r²SCAN predicts that Ta3B4 in Immm has an atomic volume of 10.3 A^3/atom. When it is measured, the volume is 10.30 Å³/atom (diffraction).

r2SCAN+U predicts that ZrMoO4 in I4_1/amd has an atomic volume of 10.5 A^3/atom.